Calculated properties

Sr$_2$VO$_4$ [I4/mmm], (010) slab, on: anion by r2SCAN+U → ΔE_H* (anion site) -0.42 eV
PbBr$_2$ [Pca2$_1$] by HSE06+D3 → calculated bandgap energy 3.3 eV; vs experiment: PbBr2 (Pnma): band gap 4.1 eV (8 K, two-photon excitation spectroscopy)